DFT results

[DFT (r2SCAN)] scandium sesquisulfide (space group #15), neutral point defect V(Sc) (site 2 of 2), 30-atom cell: average outward displacement of the defect's nearest neighbors = 0.043 Å, maximum host-atom displacement = 0.104 Å
[DFT (PBEsol)] Au6Ag2Ge (space group #65): density of states within about 0.2 eV of the Fermi energy = 0.323 states/eV per atom
[DFT (PBEsol)] CaAuGa (space group #12): volume = 20.9 Å3/atom [experimental value: CaAuGa (Pnma): volume 21.31 Å³/atom (diffraction)]
[DFT (r2SCAN)] Ir2PdSi2 (space group #127), neutral point defect V(Ir), 40-atom cell: density of states within about 0.4 eV of the Fermi energy = 0.327 states/eV per atom
[vdW-DF-C09] As3Se2 (space group #12): density of states within about 0.4 eV of the Fermi energy = 0.399 states/eV per atom
[hybrid DFT (HSE06)] Ca2Rh4NiB4 (space group #69), point defect Au(Rh) (site 1 of 2), 1 in 12: density of states within about 0.4 eV of the Fermi energy = 0.144 states/eV per atom
[MVS] ordered Ta0.25Nb0.75Se0.25S2.75 (space group #6): density of states within about 0.4 eV of the Fermi energy = 0.206 states/eV per atom
[SCAN+rVV10] Co4Pd3Ni3 (space group #156) (remark: doubtful: it includes the strain energy of another functional's geometry): formation enthalpy = 0.06 eV/atom
[DFT (r2SCAN)] Ca3Ni2Ga4(0 1 0) (space group #12), 4.3 Å film: mean distance to the closest neighbouring atom = 2.526 Å, film thickness (nucleus to nucleus) = 2.740 Å, shortest interatomic distance = 2.288 Å
[DFT (PBEsol)] zinc orthostannate (space group #65): volume = 11.8 Å3/atom
[PET-OMat-S (machine-learned potential)] Y6Ni2Li3CuAl6 (space group P-6): volume = 19.8 Å3/atom
[DFT (PBEsol)] strontium arsenide(0 1 0) (space group #71), 6.0 Å film: γ_surf = 0.42 J m-2